DFT results

Calculations on ScGe2SbS5 (space group P3m1) with HSE06 yield a computed energy gap of 1.07 eV.
With HSE06, we obtain for cubic perovskite potassium zinc fluoride (space group Pm-3m) (-0.8% axial strain in the [001] direction) (remark: doubtful: the step to a band edge, which was taken from another method's bands, may not hold here) a computed energy gap of 5.99 eV.
Calculations on K4CrPtF12 (space group R-3m) (biaxial ε_∥ = +1.5%, (0001) plane) with HSEsol yield a computed energy gap of 0.00 eV.
Calculations on SnSi5C6 (space group P31m) with r2SCAN yield a computed energy gap of 2.81 eV.
Calculations on InGaAlP3 (space group Cm) (biaxial ε_∥ = -0.8%, (100) plane) with rev-vdW-DF2 yield a computed energy gap of 1.45 eV.
In the lab, CdIn2Se4 (phase not stated) shows a band gap of 1.55 eV (298 K). With PBEsol, we obtain for cadmium indium selenide (CdIn2Se4) (space group Aem2) a computed energy gap of 0.65 eV.
With HSE03, we obtain for GeSi3O8 (space group P2/m) (biaxial ε_∥ = -1%, (010) plane) a computed energy gap of 5.82 eV.
With PBEsol, we obtain for Ga4Br7 (space group R-3m) (biaxial ε_∥ = +0.75%, (0001) plane) a computed energy gap of 1.76 eV.
With HSE06@PBE, we obtain for lithium metathiogermanate (Li2GeS3) (space group Cc) ([001]–[010] shear strain: +3.38%) a computed energy gap of 3.38 eV.
Calculations on KSn4P3O12 (space group R3c) (biaxial ε_∥ = -2.4%, (0001) plane) with PBE yield a computed energy gap of 3.69 eV.
With GLLB-SC, we obtain for Ge8SSe3Te4 (space group Pm) a computed energy gap of 0.67 eV.
With GW (G0W0@PBE), we obtain for Ga3P2As (space group P3m1) a computed energy gap of 1.85 eV.
With RPBE, we obtain for NiCu (space group Pmma) a computed energy gap of 0.00 eV.
Calculations on PbSiC2 (space group P3m1) (biaxial ε_∥ = -0.5%, (10-10) plane) with GW (G0W0@PBE) yield a computed energy gap of 1.18 eV.
With LDA, we obtain for InAl4 (space group I4/mmm) a computed energy gap of 0.00 eV.
Experimentally, LaAlO3 (amorphous) has a band gap of 5.6 eV. With HSE06@PBE, we obtain for cubic lanthanum aluminate (space group Pm-3m) a computed energy gap of 5.11 eV.
With mBJ, we obtain for Sn2CSiO8 (space group C2) a computed energy gap of 4.39 eV.
As measured, unstrained CaCd2P2 (P-3m1) has a band gap of 1.58 eV (powder, photoluminescence). Calculations on CaCd2P2 (space group P-3m1) (in the unit cell of CaCd2As2) with r2SCAN yield a computed energy gap of 1.05 eV.
With r2SCAN, we obtain for Si5Ge3 (space group P-43m) (external pressure of 1.5 GPa) a computed energy gap of 0.67 eV.
As measured, unstrained InN (P63mc) has a band gap of 0.7 eV (photoluminescence). Calculations on rocksalt indium nitride (space group Fm-3m) (in the unit cell of ScN) with LDA yield a computed energy gap of 0.95 eV.
Calculations on WTiSi2 (space group Imm2) with PBEsol yield a computed energy gap of 0.00 eV.
In the lab, Al0.5Ga1.5O3 (alloy, monoclinic beta, C2/m) shows a band gap of 5.15 eV (film, XPS energy loss onset). Calculations on Ga3AlO6 (space group R3) (+1.6% biaxial strain in the (0001) plane, other dimensions held) with HSE06@PBE yield a computed energy gap of 4.77 eV.
With r2SCAN, we obtain for Eu3PBi (space group P-6m2) (in the unit cell of Ba3PBi) a computed energy gap of 0.00 eV.
With PBE, we obtain for Zr3O (space group P6_322) (-1.5% axial strain in the [11-20] direction) a computed energy gap of 0.00 eV.
With HSE06, we obtain for Si2N2O (space group Cmc21) (-3% biaxial strain in the (010) plane, other dimensions held) a computed energy gap of 7.18 eV.
Measurements on HfSiO4 (amorphous) at ambient pressure find a band gap of 6.0 eV. Calculations on HfSiO4 (space group Imm2) (at 7.5 GPa) with HSE06 yield a computed energy gap of 6.17 eV.
Calculations on Cd2BiAsTe6 (space group P31m) with HSE06 yield a computed energy gap of 0.00 eV.
Calculations on CaGaAl2As (space group P3m1) (-3% uniaxial strain along [0001], other dimensions held) with revTPSS yield a computed energy gap of 0.00 eV.
With PBE, we obtain for In2AlSbAs2 (space group I-4m2) (biaxial ε_∥ = -2%, (001) plane) a computed energy gap of 0.00 eV.
With LDA, we obtain for Pb5S3Te2 (space group I4/mmm) (biaxial ε_∥ = -0.75%, (110) plane) a computed energy gap of 0.00 eV.
With optB88-vdW, we obtain for RuCo2Si6 (space group P-3m1) (biaxial ε_∥ = -1%, (11-20) plane) a computed energy gap of 0.00 eV.
In experiments on NbB2 (P6/mmm) at ambient pressure, the band gap is 0 eV (a metal, no gap). With rSCAN, we obtain for AlB2-type niobium diboride (space group P6/mmm) (external pressure of 2.5 GPa) a computed energy gap of 0.00 eV.